First-principles data

When Co3 Ir1 (R-3m) is calculated with DFT (LDA) (remark: doubtful: it includes the strain energy of another functional's geometry), the heat of formation is 0.16 eV atom⁻¹.
When Al1 As1 Bi1 P1 (P3m1) (in the InAlPAs lattice) is calculated with DFT-PBEsol, the average nearest-neighbor distance is 2.459 Å and the mean distance between the bismuth site and the 4 closest atoms is 2.748 Å.
When Co8 Mo1 Ta2 Ti1 (P3m1) is calculated with MACE-MPA-0 (machine-learned potential), the min. optical phonon freq. at Γ (imag. as negative) is 72.38 cm^-1.
We ran PET-OMAD-S (machine-learned potential) on TaWReP3 (Cm) and found that its bulk elastic modulus is 233 GPa.
We ran DFT-PBE on zinc-blende tungsten mononitride (remark: doubtful: it includes the strain energy of another functional's geometry) and found that its energy relative to wurtzite is 280.9 meV per atom.
When ordered Ge0.5Sn0.5Se2 (Imma) (in the TiSnSe4 lattice) is calculated with DFT-PBEsol, the density of states N(E) averaged over approximately E_F ± 0.4 eV is 0.330 states/eV per atom.
We ran DFT-PBEsol on K2 O9 W3 (P-3m1) (-1.5% [11-20] uniaxial strain, lateral dimensions fixed) and found that its density of states N(E) averaged over approximately E_F ± 0.4 eV is 0.161 states/eV per atom, its energy difference ΔE with respect to the unstrained lattice is 3.871 meV per atom and its applied uniaxial stress (σ > 0 for tension) is -6.195 GPa.
We ran DFT-PBEsol on tetragonal BaNi2As2 (I4/mmm) (at 16 GPa) and found that its V/N is 16.3 Å^3/atom.
When Mg1 O8 Ti4 (R-3m) (+0.5% (0001) biaxial strain) is calculated with DFT-PBEsol, the lattice parameter a is 5.985 Å, the unit cell dimension c is 14.03 Å, the volumetric mass density is 3.936 g/cc, the average nearest-neighbor distance is 1.999 Å, the distance from magnesium to the closest atom in its first coordination shell is 2.145 Å and the largest Mg–ligand distance in the first coordination shell is 2.145 Å.
We ran Buckingham (force field) on titania(B) (C2/m) (ε_[010] = -1%, uniaxial) and found that its energy difference ΔE with respect to the unstrained lattice is 1.129 meV per atom and its applied uniaxial stress (σ > 0 for tension) is -3.061 GPa.
We ran PET-OMat-S (machine-learned potential) on Al1 Cu3 (Pmmn) ((010)-plane biaxial strain: +1%, cell clamped out of plane) and found that its energy difference ΔE with respect to the unstrained lattice is 2.199 meV per atom and its average of the two in-plane principal stresses (tension taken as positive) is 2.799 GPa.
When ordered PbSe0.5S0.5 (P-4m2) (in the Hg2SeS lattice) is calculated with DFT (LDA), the calculated band gap E_g is 0.00 eV. When unstrained PbSe0.5S0.5 (alloy, Fm-3m) is measured, the band gap is 0.33 eV (300 K).